trigonal Ba2SrZr2TiO9 (space group P-3m1), cell parameters taken from Ba2SrZr2PbO9 by PBEsol -> mean electron effective mass 0.67 m_e
orthorhombic FrKMnF5 (space group Pmmm), under +5.4% shear between [001] and [100] by M05-2X -> theoretical band gap 9.5 eV
monoclinic ordered Sc0.25In0.25Al0.5N (space group C2/m) by RPA@r2SCAN -> formation energy -1.1 eV/atom
tetragonal ordered Ba0.5Sr0.5TaO3 (space group P4/mmm) by mBEEF -> formation energy -3.1 eV/atom
tetragonal CsSnBr3 by TASK -> onset of strong absorption (10 per μm) 2.751 eV, reflectance at 589 nm 16.94 %, refractive index at 589 nm 2.368, extinction coefficient at 589 nm 0.247, refractive index at 193 nm 1.258, extinction coefficient at 193 nm 0.685
tetragonal K2CAs2 (space group I4/mmm) by WC -> theoretical smallest direct gap 1.519 eV
cubic W (space group Fm-3m) by optB88-vdW -> volume 16 Å³/atom; vs measured: W (Im-3m): volume = 15.85 Å³/atom (diffraction)
rhombohedral C4Cl3CoO4Si (space group R3), -0.75% axial strain in the [11-20] direction by HSE06+D3 -> volume 20 Å³/atom
monoclinic Ba2Cu2HfS5 (space group C2/m) by r²SCAN -> formation energy -1.7 eV/atom
monoclinic Nb3VAs4Te4 (space group C2), external pressure of 6 GPa by PBEsol -> volume 19 Å³/atom
monoclinic AgAuN2O6 (space group P2), external pressure of 4 GPa by sX-LDA -> theoretical band gap 2.8 eV
cubic Pb2NbIrO6 (space group Fm-3m) by BLYP -> bulk modulus 165 GPa
tetragonal Ba7Sb3N2 (space group I4/mmm), external pressure of 1.5 GPa by SG4 -> theoretical band gap 0.0 eV
hexagonal KYbSe2 (space group P6_3/mmc) by r²SCAN -> volume 28 Å³/atom; vs measured: KYbSe2 (R-3m): volume = 27.68 Å³/atom (293 K, diffraction)
VWZn (space group P3m1) by MACE-MPA-0 (machine-learned potential) (remark: without LO-TO splitting) -> highest zone-center phonon frequency 217 cm-1
Lu2Cu2SrPbSe6 (space group Amm2) by MACE-MPA-0 (machine-learned potential) -> formation energy -1.3 eV/atom